In2BN3 [#186] was studied in DFT-PBEsol, where its computed bandgap energy equals 0.4 eV. La2RuAlO6 [I4/m] (+0.75% biaxial strain in the (001) plane) was studied in DFT-PBEsol, where its computed bandgap energy equals 0.0 eV. Within DFT-HSE06, LiPtO6Cl [#149] is found to have a computed bandgap energy of 2.5 eV. Within DFT-r2SCAN, a two-dimensional structure of HfSn2S5Se is found to have a computed bandgap energy of 1.1 eV. Experiment gives SrSnO3 (Pnma) a band gap of 3.9 eV (powder, 295 K, UV-Vis-NIR reflectance). SrSnO3 [Imma] was studied in DFT-PBEsol, where its computed bandgap energy equals 1.9 eV. Within PBE+rVV10L, BiSe [P63/mmc] (on the lattice of InSe) is found to have a computed bandgap energy of 0.0 eV. Within HSE06@PBE, Mg3Zn5S8 [Pm] is found to have a computed bandgap energy of 3.7 eV. Within DFT-PBE, LiMoP2O8 [#14] (-1.5% strain applied along the [100] axis) is found to have a computed bandgap energy of 0.2 eV. Cd4SSe2Te [#6] (under uniaxial strain of +1.5% in the [010] direction, other dimensions fixed) was studied in HSE06@PBE, where its computed bandgap energy equals 1.0 eV. Ti2SiTe6 [#12] ((001)-plane biaxial strain: +1%) was studied in DFT-PBEsol, where its computed bandgap energy equals 0.0 eV. PbSn2C3 [#156] was studied in DFT-r2SCAN, where its computed bandgap energy equals 0.2 eV. beta-Ge3N4 was studied in GLLB-SC, where its computed bandgap energy equals 3.6 eV. A two-dimensional structure of W2Mo2Se3STe4 was studied in HSE06@PBE, where its computed bandgap energy equals 1.7 eV. Within PBE0, LuTaO4 [#115] is found to have a computed bandgap energy of 4.9 eV. As measured, unstrained Sr2CuO3 (single-chain cuprate, Immm) has a band gap of 1.5 eV. Sr2CuO3 [#71] (-0.75% strain applied along the [010] axis) was studied in DFT-PBEsol, where its computed bandgap energy equals 0.0 eV. H2PbAlO2F3 [P-1] (+2.4% biaxial strain in the (001) plane, other dimensions held) was studied in HSE06@PBE, where its computed bandgap energy equals 5.8 eV.